Calculated properties

| compound | space group | system | theory | remark | result | experimental value |
|---|---|---|---|---|---|---|
| tetragonal CrV4 | I4/m, No. 87 | - | SevenNet-l3i5 (machine-learned potential) | - | enthalpy of formation -0.07 eV per atom | - |
| tetragonal ZnAuHfSc | P4mm, No. 99 | - | LDA (VWN) | doubtful | density of electronic states g(E) within roughly 0.2 eV on either side of the Fermi level 0.877 states/eV per atom; average v_F 2.641 10⁵ m/s | - |
| monoclinic Sn5PbSe6 | C2/m, No. 12 | - | PET-OMat-S (machine-learned potential) | - | lowest zone-center optical phonon frequency (negative if imaginary) -37.09 cm-1 | - |
| CsCl-type InRh | Pm-3m, No. 221 | -3% biaxial (001) strain at constant perpendicular cell length | DFT-r2SCAN | - | avg. NN distance r_NN 2.720 Å; minimum distance from Rh to its nearest neighbors 2.720 Å; longest center-to-vertex distance in the Rh coordination polyhedron 2.720 Å | - |
| InAl5P6 | P3m1 | - | DFT-HSE06 | - | effective mass of electrons 0.40 m_0 | - |
| rhombohedral SnPb3MgS5 | R3m, No. 160 | - | DFT-r2SCAN | - | lattice constant a 4.080 Å; c-axis length 50.81 Å; ρ_calc 6.290 g/cc; avg. NN distance r_NN 2.867 Å; minimum distance from Pb to its nearest neighbors 2.953 Å; longest center-to-vertex distance in the Pb coordination polyhedron 2.991 Å | - |
| SiP | R3m | - | HSE12s | doubtful: it includes the strain energy of another functional's geometry | ΔE relative to R-3m -0.04 meV/atom | - |
| tetragonal GaYSr | P4/nmm, No. 129 | - | MACE-MPA-0 (machine-learned potential) | - | bulk modulus K 33 GPa | - |
| hexagonal Al2Ti | P6222, No. 180 | constrained to the TiSi2 lattice | TM | - | density of electronic states g(E) within roughly 0.2 eV on either side of the Fermi level 1.259 states/eV per atom | - |
| triclinic AuN2Te | P-1, No. 2 | - | rVV10 | - | mean atomic volume 26.3 Å³/atom | - |
| orthorhombic W7Cr2V3 | Immm, No. 71 | - | DFT-PBEsol | - | density of electronic states g(E) within roughly 0.4 eV on either side of the Fermi level 0.512 states/eV per atom | - |
| monoclinic ZnMg5SSe2Te3 | Pm, No. 6 | - | DFT-r2SCAN | - | effective mass of electrons 0.22 m_0 | - |
| PdZn | P213 | - | DFT-r2SCAN | - | mean atomic volume 14.4 Å³/atom | PdZn (P4/mmm): volume 14.06 Å³/atom (diffraction) |
| ScSeH | P-6m2 | - | DFT-HSE06 | - | bulk modulus K 100 GPa | - |
| orthorhombic Zn2SiO4 | Cmmm, No. 65 | - | SevenNet-0 (machine-learned potential) | - | bulk modulus K 161 GPa | - |
| orthorhombic Au4Rb4Se2TeS | Imm2, No. 44 | at 6 GPa | DFT-HSE06 | - | computed band gap 2.44 eV | - |
| orthorhombic NiCu3La6 | Amm2, No. 38 | uniaxial [010] strain of +1% | DFT-PBEsol | - | lowest zone-center optical phonon frequency (negative if imaginary) -36.41 cm-1 | - |
| rhombohedral Sn2ZnCuO6 | R3, No. 146 | - | TASK | doubtful: the cell's symmetry or starting geometry may have kept it from a lower structure | density of electronic states g(E) within roughly 0.2 eV on either side of the Fermi level 0.430 states/eV per atom; electron spin polarization in an energy window around E_F -100 % | - |
| tetragonal Ta2Se | P4/nmm, No. 129 | uniaxial [100] strain of +0.8% | HSE06+D3(BJ) | - | lowest zone-center optical phonon frequency (negative if imaginary) 59.12 cm-1 | - |
| monoclinic SnZnKRb | P21/m, No. 11 | - | DFT-HSE06 | - | mean atomic volume 38.3 Å³/atom | - |
| Rh2O3(II)-type In2O3 | - | +3% biaxial (010) strain at constant perpendicular cell length | PBE0-1/3 | - | computed min. direct gap 3.711 eV; E_strained − E_unstrained 27.71 meV/atom; half-trace of the in-plane stress tensor (compression negative) 11.34 GPa | unstrained In2O3 (cubic, Ia-3): band gap 2.8 eV |
| rhombohedral SnCdS3 | R-3, No. 148 | - | rVV10 | - | bulk modulus K 61 GPa | - |
| LaYBi2O4Se2 | Amm2 | - | DFT-PBEsol | - | ε_s 45.8 | - |
| NiAu | P4/nmm | - | LDA+SOC | - | density of electronic states g(E) within roughly 0.2 eV on either side of the Fermi level 1.192 states/eV per atom; largest single-site spin moment (m_max) 0.446 μ_B; magnitude of the largest atomic orbital magnetic moment 0.052 μ_B | - |